Computed values

Compound & Symmetry & System & Method & Result & observed \\
\hline
orthorhombic La$_{3}$LuSe$_{6}$ & #58 & - & HSE06 & calculated band gap 1.07 eV & band gap = 1.26 eV (powder, diffuse reflectance) \\
Ti3Cu4 & I4/mmm & (107) surface & r2SCAN & electron work function 4.20 eV & - \\
monoclinic titanium tritelluride (TiTe$_{3}$) & #11 & - & r2SCAN+D4 & theoretical density 6.50 g cm⁻³; signed distance to the hull of all other phases (positive above) 45 meV per atom; density of states at the Fermi level 0.34 per eV per atom & - \\
monoclinic GeSiSe$_{3}$ & #12 & - & HSE06+D3 & formation energy per atom -0.35 eV/atom & - \\
tetragonal Ga$_{4}$GeSb$_{2}$Te & #82 & - & G₀W₀@r2SCAN (with r2SCAN's spin-orbit coupling added) & calculated lowest direct energy gap at the G0W0 level including spin–orbit interaction 0.68 eV; lowest direct bandgap relative to the fundamental bandgap (one-shot GW with spin-orbit interaction) 0.00 eV & - \\
monoclinic Bi$_{3}$AsS$_{3}$ & #11 & (0 0 1) surface plane & r2SCAN+rVV10 & ionisation energy 5.22 eV & - \\
orthorhombic Zr$_{2}$Rh$_{5}$Al & #55 & - & r2SCAN & average volume per atom 15.3 Å³ per atom & - \\
orthorhombic Gd$_{4}$C$_{2}$Cl$_{5}$ & #71 & (0 1 1) surface plane & r2SCAN & E$_{surf}$ 0.30 J/m² & - \\
hexagonal ordered ScSb$_{0.5}$P$_{0.5}$ & #194 & - & r2SCAN & G 51 GPa; Young's modulus 128 GPa & - \\
Pb3TiO6 & Cmc21 & - & r2SCAN+rVV10 & theoretical density 8.36 g cm⁻³; signed distance to the hull of all other phases (positive above) 113 meV per atom; E$_{coh}$ 4.90 eV/atom & - \\
BaLa2Te4 & Pnma & - & r2SCAN & formation energy per atom -1.95 eV/atom & - \\
orthorhombic MgSn$_{2}$O$_{3}$ & #62 & - & r2SCAN & theoretical density 5.47 g cm⁻³; signed distance to the hull of all other phases (positive above) 101 meV per atom; E$_{coh}$ 4.62 eV/atom & - \\
rhombohedral InTeS$_{2}$ & #166 & - & r2SCAN+rVV10 & theoretical density 5.06 g cm⁻³; signed distance to the hull of all other phases (positive above) 86 meV per atom; E$_{coh}$ 3.22 eV/atom; density of states at the Fermi level 0.33 per eV per atom & - \\
rhombohedral ordered Mg$_{0.5}$Cd$_{0.5}$Po & #160 & - & HSE06 & calculated band gap 0.88 eV & - \\
triclinic Ba$_{7}$ScW$_{8}$O$_{32}$ & #1 & - & B3LYP & formation energy per atom -2.86 eV/atom & - \\
hexagonal zirconium monosulfide (ZrS) & #194 & (10$\bar{1}$0) surface plane & r2SCAN+rVV10 & electron work function 3.68 eV & - \\
cubic PaScTc$_{2}$ & #225 & - & r2SCAN+rVV10 & incompressibility 170 GPa & - \\
tetragonal MgPd$_{2}$Ag & #139 & (1 0 1) surface plane & r2SCAN & E$_{surf}$ 1.46 J/m² & - \\
hexagonal Sr$_{2}$Mg$_{12}$Pt$_{7}$ & #174 & (20$\bar{2}$1) surface plane & r2SCAN & E$_{surf}$ 1.05 J/m² & - \\
tetragonal TiGe$_{2}$O$_{6}$ & #136 & - & HSEsol & formation energy per atom -2.28 eV/atom & - \\
L12-ordered Cu$_{3}$Ag & - & aluminum in an interstitial position & r2SCAN & insertion voltage V$_{ins}$ (one Al atom added) -0.13 V; V(host + one Al atom) − V(host) 20.5 Å³; change in total magnetization of the cell upon insertion of one Al atom 0.00 Bohr magnetons & - \\
orthorhombic distrontium copper trioxide (Sr$_{2}$CuO$_{3}$) & #71 & - & r2SCAN+U+rVV10 & G 63 GPa; Young's modulus 159 GPa & - \\
tetragonal CsLiZnTe$_{2}$ & #119 & - & an optimally tuned hybrid (PBE-based, with a spin-orbit correction) & calculated optimally tuned hybrid-functional separation between the lowest direct gap and the fundamental gap 0.00 eV & - \\
rhombohedral LaCeN$_{2}$ & #166 & - & r2SCAN & incompressibility 120 GPa & - \\